Calculated properties

At the DFT-r2SCAN level, Zn5CdTe5Se [Cm, no. 8] shows a hole mass (harmonic mean over directions) of 0.287 m_e, a highest zone-centre vibration of the computed cell of 192.9 cm⁻¹ and an energy of mixing from Cd6Te5Se and Zn6Te5Se in the Cm structure of 12.12 meV/atom.
At the SG4 level, rock-salt SnTe shows a volume of 30.5 Å³/atom. When it is measured, the volume is 31.55 Å³/atom (diffraction).
According to HSE06+D3(BJ), SnMo3S2Se6 [P3m1] has a formation energy of -0.57 eV/atom.
At the DFT-r2SCAN level, fluorite-type CoSi2 [Fm-3m] shows a Poisson's ratio (Hill average) of 0.311, a longitudinal speed of sound in a polycrystal of 7.868 km/s, a transverse speed of sound in a polycrystal of 4.117 km/s and an elastic Debye temperature of 591.0 K. In experiments on it, the Debye temperature is 520 K (calorimetric, low-temperature specific heat).
At the DFT-PBEsol level, Cr3N [P6_322, no. 182] shows a density of states within about 0.2 eV of the Fermi level of 0.937 states/eV per atom.
At the DFT-HSE06 level, Mg3HgTe4 [P-43m, no. 215] (at 4 GPa) shows a volume of 31.3 Å³/atom.
At the HISS level, HfTa3C4 [Cmmm, no. 65] shows a bulk modulus of 342 GPa.
According to DD-RSH-CAM, Ge3TiO8 [Pmmm] has a theoretical band gap of 4.51 eV.
At the DFT-r2SCAN level, TiSn3C4 [P3m1, no. 156] (remark: doubtful) shows a mean lattice thermal conductivity at 300 K of 84.37 W/(m K), a lattice thermal conductivity along the c axis at 300 K of 49.64 W/(m K) and a mean lattice thermal conductivity at 300 K with a single isotope of each element of 116.6 W/(m K).
According to DFT-PBEsol, LaAuCu2 [R3m] has a formation energy of -0.32 eV/atom.
At the HSEsol level, Ta2NbWGe2Si6 [I4mm, no. 107] shows a volume of 14.3 Å³/atom.
According to DFT-PBEsol, Al5PSb4 [I-4, no. 82] (+2.4% biaxial strain in the (001) plane) has an energy relative to the unstrained cell of 8.016 meV/atom and a mean in-plane stress, positive in tension of 1.934 GPa.